Simulation summary

InGa₂Al₃As₅P in #8 | PET-OMat-S (machine-learned potential) | heat of formation: -0.39 eV atom⁻¹
Ti₃Mo₃C₂N₄ in #156 | DFT (r2SCAN) | D(E) averaged from about 0.4 eV below to about 0.4 eV above E_F: 0.401 states/eV per atom
ScAlO3 in R3c | rigid-ion Morse (force field) | elastic tensor component C44: 95.62 GPa | isotropic Poisson ratio (VRH): 0.285 | polycrystalline longitudinal sound velocity: 9.433 km s⁻¹ | aggregate shear-wave velocity V_S: 5.174 km s⁻¹ | θ_D from the mean sound velocity: 796.0 K; vs experiment: ScAlO3 (Pnma): longitudinal speed of sound 9.25 km/s (polycrystal, bulk density 4.15 g/cm3); ScAlO3 (perovskite, Pnma): transverse speed of sound 5.72 km/s (isotropic aggregate)
TeSe2 in P43212, neutral Te vacancy, 24-atom cell | DFT (PBE) | calculated widest gap in the density of states around E_F: 0.581 eV | calculated HOMO-LUMO gap: 0.581 eV
ordered GeS₀.₂Te₀.₈ in #8 | PET-MAD-S 1.6 (machine-learned potential) | volume: 26.7 Å³/atom
Ni₃Al₅ in #123 | revPBE | D(E) averaged from about 0.4 eV below to about 0.4 eV above E_F: 0.305 states/eV per atom
TiNbO4 in I-4m2, (100) surface, 7.8 Å film | DFT (PBEsol) | work function: 3.86 eV
wurtzite CuI in #186, neutral iodine interstitial, 36-atom supercell, I-rich conditions | LAK (remark: doubtful: it includes the strain energy of another functional's geometry) | defect formation enthalpy ΔH_f: 3.89 eV
FeCoP in Pnma, (001) surface, 12.9 Å film | DFT (PBEsol) | mean distance to the closest neighbouring atom: 2.164 Å | vertical distance between the film's topmost and bottommost nuclei: 11.42 Å | shortest interatomic contact: 2.116 Å
SbBN₂ in #156, nitrogen-site selenium (site 2 of 4), x_Se = 25% | DFT (LDA) | D(E) averaged from about 0.4 eV below to about 0.4 eV above E_F: 0.170 states/eV per atom
BiSbSeTe₂ in #1, neutral selenium vacancy (next to 2 Bi and 1 Sb), 30-atom simulation cell, with respect to the elemental phases | PBE+D3 (remark: doubtful: it includes the strain energy of another functional's geometry) | defect formation enthalpy ΔH_f: 1.53 eV
wurtzite ZnO in P63mc, (10-10) surface, 8.4 Å film | DFT (PBEsol) | ionization potential: 5.85 eV; vs experiment: ionisation energy 7.82 eV ((10-10) face)
In₃Ga₃AsPSb₄ in #8 | MACE-MPA-0+D3(BJ) (machine-learned potential) | G_Hill: 22.11 GPa | VRH Young's modulus: 58.15 GPa | frequency of the highest optical mode at Γ in the computed cell: 328.1 cm-1 | ΔE_mix vs. Cm In₃Ga₃As₂Sb₄ and Cm In₃Ga₃P₂Sb₄: 0.199 meV atom⁻¹
GaScAl₂O₆ in #44, oxygen-site phosphorus (next to 2 Al and 1 Sc), 1 in every 24 substituted | DFT (r2SCAN) | lattice parameter a: 5.200 Å | b: 7.663 Å | c-axis lattice parameter: 4.913 Å | mean dopant–neighbour distance over the 3 closest atoms: 2.304 Å | relative change in mean atomic volume: 4.966 %
CrMnTe₂ in #160, (11-20)-oriented surface, 4.4 Å thick | DFT (PBE) | net spin moment: 2.25 μB per atom
rhombohedral Sb | vdW-DF-C09 | D(E) averaged from about 0.4 eV below to about 0.4 eV above E_F: 0.239 states/eV per atom